{"formula": "hexagonal Li2TaNbO4", "sg": "P-6m2", "case": "1 + 1 superlattice", "xc": "DFT (PBEsol)", "ω_max(Γ) of the simulation cell [cm^-1]": 694.6}
{"formula": "ilmenite-type ZnSnO3", "xc": "DFT (PBEsol)", "remark": "without LO-TO splitting", "highest phonon wavenumber at q = 0 (without LO–TO splitting) [cm^-1]": 607}
{"formula": "tetragonal HfRu2Si2", "sg": "I4/mmm", "xc": "PET-OMat-S (machine-learned potential)", "incompressibility [GPa]": 193}
{"formula": "trigonal BaMn2Bi2", "sg": "P-3m1", "xc": "HISS", "remark": "not the ground state", "net magnetization [μB/atom]": 2.00}
{"formula": "orthorhombic Ag3PS4", "sg": "Pmn2_1", "case": "-1% biaxial strain in the (100) plane", "xc": "DFT (PBEsol)", "calculated min. direct gap [eV]": 1.041, "measured": "unstrained Ag3PS4 (Pmn21): band gap 2.43 eV (powder, diffuse reflectance)"}
{"formula": "cubic perovskite BaCrO3", "xc": "DFT (PBEsol)", "remark": "not the ground state; without LO-TO splitting", "highest phonon wavenumber at q = 0 (without LO–TO splitting) [cm^-1]": 454}
{"formula": "hexagonal Ru5Ni", "sg": "P-6m2", "case": "at 5 GPa", "xc": "r2SCAN meta-GGA", "lattice constant a [angstrom]": 2.675, "unit cell dimension c [angstrom]": 12.49, "mass density [g/cm³]": 12.11, "⟨dNN⟩ [angstrom]": 2.575, "shortest Ni–X distance (X in the first shell) [angstrom]": 2.542, "first-shell Ni bond distance (max.) [angstrom]": 2.675}
{"formula": "orthorhombic InAlPAs", "sg": "Pmm2", "xc": "r2SCAN meta-GGA", "remark": "without LO-TO splitting", "highest phonon wavenumber at q = 0 (without LO–TO splitting) [cm^-1]": 400}
{"formula": "tetragonal HfAu2", "sg": "I4/mmm", "xc": "r2SCAN meta-GGA", "D(E) averaged from about 0.2 eV below to about 0.2 eV above EF [states/eV per atom]": 0.488, "avg. Fermi velocity vF [10⁵ m/s]": 3.249}
{"formula": "HfZr3Pt2", "sg": "P4mm", "xc": "DFT (PBEsol)", "E_form [eV per atom]": -0.74}
{"formula": "rhombohedral ScInN2", "sg": "R3m", "case": "-1.5% biaxial strain in the (0001) plane, other dimensions held", "xc": "PET-MAD-S 1.6+D3(BJ) (machine-learned potential)", "strain-induced change in total energy [meV per atom]": 7.143, "average in-plane stress (tensile positive) [GPa]": -5.314}
{"formula": "tetragonal TaZnGaAl", "sg": "I-4m2", "xc": "PBEsol+SOC", "remark": "doubtful: it includes the strain energy of another functional's geometry", "E_form [eV per atom]": -0.16}
{"formula": "SnGeSi4", "sg": "Cm", "xc": "LAK", "calculated E_gap [eV]": 0.85}
{"formula": "monoclinic Na2MgHfTe4", "sg": "P2/m", "xc": "PET-OMAD-S (machine-learned potential)", "average volume per atom [Å3/atom]": 28.1}
{"formula": "ZnIn2GeN4", "sg": "I-42m", "xc": "HSE06 hybrid DFT", "calculated min. direct gap [eV]": 1.575}
{"formula": "AlIn3P3Sb", "sg": "Pm", "case": "-1.2% uniaxial strain along [100]", "xc": "PET-MAD-S 1.6 (machine-learned potential)", "average volume per atom [Å3/atom]": 26.2}
{"formula": "B2 CoGa", "sg": "Pm-3m", "case": "+2% biaxial strain in the (111) plane", "xc": "HSE06 hybrid DFT", "lowest ω_opt(Γ) (< 0 if imaginary) [cm^-1]": 211.4}
{"formula": "tetragonal V3Rh2Pt", "sg": "P4/mmm", "xc": "DFT-LDA", "remark": "doubtful: it includes the strain energy of another functional's geometry", "E_form [eV per atom]": -0.42}
{"formula": "orthorhombic BaTiO3", "sg": "Amm2", "case": "+1.12% shear strain between [100] and [001]", "xc": "mBJ", "calculated min. direct gap [eV]": 3.693, "measured": "unstrained BaTiO3 (tetragonal, P4mm): smallest direct gap 3.05 eV (single crystal, 298 K, from k^2 extrapolation, optical absorption edge)"}
{"formula": "trigonal ZrPt2Se6", "sg": "P-3m1", "case": "at 8 GPa", "xc": "rVV10", "D(E) averaged from about 0.2 eV below to about 0.2 eV above EF [states/eV per atom]": 0.180}
{"formula": "orthorhombic TaBiV2O10", "sg": "Amm2", "xc": "r2SCAN meta-GGA", "calculated min. direct gap [eV]": 1.653}
{"formula": "orthorhombic BaSrCa2Zn2Te6", "sg": "Amm2", "xc": "HSE06 hybrid DFT", "calculated E_gap [eV]": 2.20}
{"formula": "anatase-type ZrO2", "case": "-1.2% biaxial strain in the (110) plane", "xc": "HSE06+BSE", "exciton binding energy (lowest direct state) [eV]": 0.508, "energy of the lowest optically active exciton [eV]": 5.197, "index of refraction at 589 nm (excitons included)": 2.152, "measured": "unstrained ZrO2 (phase not stated): refractive index 2.19 (average index)"}
{"formula": "tetragonal Ta2W2Cu", "sg": "I4/mmm", "xc": "HSE06 hybrid DFT", "lowest ω_opt(Γ) (< 0 if imaginary) [cm^-1]": 100.5}